Simulation summary

Compound  Symmetry  Case  Functional  Remark  Volume [Å³ per atom]  measured
BiScO3  Cc  P = 10 GPa  GGA-PBEsol  -  12.4  BiScO3 (C2) at ambient pressure: volume = 13.73 Å³/atom (diffraction)
ordered Zr0.75Ti0.25O2  P-43m  P = 7.5 GPa  r2SCAN meta-GGA  -  10.6  -
BaLi2Pd  Cmcm  -  GGA-PBEsol  -  24.3  -
cadmium hafnate  I4/mcm  -  MACE-MPA-0 (machine-learned potential)  -  13.0  -
NiRhSi3Ge  P2/m  -  r2SCAN meta-GGA  -  14.5  -
Pb2SnZnS4  P4/mmm  -  rSCAN  -  24.0  -
ordered Sn0.5Si0.5O2  P4122  -  r2SCAN meta-GGA  -  22.0  -
HfYNO2  I212121  P = 20 GPa  GGA-PBEsol  -  11.7  -
methane  I-43m  -  r²SCAN+D3(BJ)  doubtful: two programs disagree under rev-vdW-DF2  8.7  -
Sn2In  I4/mmm  -  GGA-PBEsol  -  26.3  -
SnHBr3  P63  -  rVV10  -  30.9  -
AlPd2Pt  Fmmm  -2% uniaxial deformation along [100]  EAM (force field)  doubtful  14.8  -
La2PtAs2  P63/mmc  -  SevenNet-l3i5 (machine-learned potential)  -  25.7  -
niobium tetratelluride  P4/mcc  +0.75% uniaxial deformation along [001]  GGA-PBEsol  -  28.5  unstrained NbTe4 (P4/mcc): volume = 27.67 Å³/atom (diffraction)
AsN9  R-3  -  HSE06+D3  -  15.7  -
zinc-blende SiGe  F-43m  +2% uniaxial strain along [001]  DFT-LDA  -  21.1  -
β-silicon nitride  -  -  GGA-PBEsol  -  10.5  volume = 10.39 Å³/atom (200 K, diffraction)
CSe2  Pa-3  -  rVV10  -  28.9  -
Co5V4Sb5  I-4  (100) in-plane biaxial strain of -1%  PET-OMat-S (machine-learned potential)  -  16.9  -
RhCu3Al4  P4/mmm  -  r2SCAN meta-GGA  -  13.0  -
Ti5S4Se6  C2/m  C2/m order with 53% unlike pairs  rev-vdW-DF2  -  20.4  -
ZnAg2Cu3  Cmmm  -  GGA-PBEsol  -  13.5  -
NiPt2PdSi4  Pm  -  PET-OMat-S (machine-learned potential)  -  14.5  -
Ni5Ge  C2/m  -  r2SCAN meta-GGA  -  10.9  -
Ga2Pt4ZrMg  Amm2  -  GGA-PBEsol  -  16.2  -
RhNi3Nb4  Pmmm  -  GGA-PBEsol  -  14.2  -
ZnHgSSe  R3m  -  GGA-PBEsol  -  23.8  -
corundum-type V2O3  R-3c  -  r2SCAN meta-GGA  -  10.1  volume = 9.88 Å³/atom (diffraction)
Nb2Ta  Cmmm  -  SevenNet-l3i5 (machine-learned potential)  -  18.3  -
IrRhSrGe2  I-4m2  (110) in-plane biaxial strain of +1.5%  N12  -  18.8  -
BiSr2SbO4BrCl  Pm  -  TPSS  -  22.6  -
MnAl12  Im-3  -  GGA-PBEsol  -  15.7  -